Simulation summary

C3TaV2 (P-6m2, #187) / SevenNet-l3i5 (machine-learned potential) / B0 223 GPa
Sn4S2SeTe (Pm) / DFT-LDA / directionally averaged hole effective mass (harmonic mean) 0.247 m_e
PbTa3 (Pm-3n, #223) / DFT (PBEsol) / volume per atom 19 A^3/atom
Ti2TaNbRu4 (P4/mmm) / PET-OMAD-S (machine-learned potential) / ΔHf -0.5 eV per atom
rocksalt indium(III) arsenide (Fm-3m, #225) / r2SCAN meta-GGA / C44 22.43 GPa / ν (Hill average) 0.304 / isotropic aggregate VP 4.101 km s⁻¹ / transverse acoustic velocity vT in polycrystalline form 2.174 km s⁻¹ / ΘD (elastic) 254.4 K; vs observed: InAs (F-43m): Poisson's ratio 0.3, longitudinal speed of sound 4.28 km/s, transverse speed of sound 2.35 km/s; InAs (sphalerite, F-43m): Debye temperature 249 K (0 K)
CGeSi3 (R3m, #160) / rev-vdW-DF2 / volume per atom 17 A^3/atom
corundum-type chromic oxide, (10-10)-plane biaxial strain: -2% / WC / largest single-site spin moment (m_max) 2.615 μ_B; vs observed: unstrained Cr2O3 (R-3c): ordered moment 2.48 μB (for Cr, by spherical neutron polarimetry)
Pb4As (I4/mmm) / WC / density of states within about 0.2 eV of the Fermi energy 0.497 states/eV per atom
PbHgSSe (P3m1) / PBE+U / CBM effective mass 0.11 m_e
MoS4W, ultrathin sheet, uniaxial ΔL/L0 = +1.5% along the in-plane direction orthogonal to a shortest lattice vector / GFN1-xTB (tight binding) / theoretical bandgap energy 1.6 eV
zinc gallium telluride (Ama2, #40) / DFT (PBE) / volume per atom 32 A^3/atom
Hf2O6PbSr (P4/mmm, #123) / SevenNet-0 (machine-learned potential) / C44 71.32 GPa / ν (Hill average) 0.278 / isotropic aggregate VP 5.709 km s⁻¹ / transverse acoustic velocity vT in polycrystalline form 3.168 km s⁻¹ / ΘD (elastic) 433.2 K
layered lithium cobaltate / WC / volume per atom 8 A^3/atom; vs observed: volume 8.06 Å³/atom (diffraction)
Re2S3Se5W2 (P3m1, #156) / PBE+D3(BJ) / density of states within about 0.4 eV of the Fermi energy 0.441 states/eV per atom
antifluorite dimagnesium plumbide / DFT (PBE) / lowest ω_opt(Γ) (< 0 if imaginary) 164.6 cm⁻¹
Li8O6V (R-3, #148), (0001)-plane biaxial strain: +1.5% / PW91 (remark: doubtful: the average over energy may be far from the value at the Fermi level itself, and can even change the other way) / density of states within about 0.4 eV of the Fermi energy 0.241 states/eV per atom